Calculated properties

crystal	space group	system	method	result	experiment
SnHfS$_{4}$	P$\bar{3}$m1, trigonal	uniaxially strained by -1.6% along [11$\bar{2}$0]	r2SCAN+D3(BJ)	a-axis length 3.633 angstrom; unit cell dimension c 11.85 angstrom; density 5.266 g/cm³; avg. NN distance r$_{NN}$ 2.539 angstrom; shortest bond length from S to its first coordination sphere 2.529 angstrom; d$_{max}$ from S to its first coordination shell 2.571 angstrom	-
Ag$_{3}$Ni$_{4}$Ca$_{2}$	Cmcm, orthorhombic	-	DFT-PBE	a-axis length 9.586 angstrom; unit-cell parameter b 5.208 angstrom; unit cell dimension c 12.87 angstrom	-
Ti$_{6}$BSi$_{2}$	P$\bar{6}$2m, hexagonal	-	DFT-PBE	a-axis length 6.788 angstrom; unit cell dimension c 3.315 angstrom; density 4.446 g/cm³; avg. NN distance r$_{NN}$ 2.503 angstrom; shortest bond length from B to its first coordination sphere 2.317 angstrom; d$_{max}$ from B to its first coordination shell 2.317 angstrom	a = 6.803, c = 3.337 Å (polycrystal, 295 K, X-ray diffraction)
Fe$_{2}$CdSr$_{3}$O$_{6}$	C2/m, monoclinic	ε$_{biax}$ = +0.8% in the (100) plane	DFT-PBE	a-axis length 8.964 angstrom; unit-cell parameter b 5.837 angstrom; unit cell dimension c 6.815 angstrom; density 5.495 g/cm³; avg. NN distance r$_{NN}$ 2.140 angstrom; shortest bond length from Sr to its first coordination sphere 2.658 angstrom	-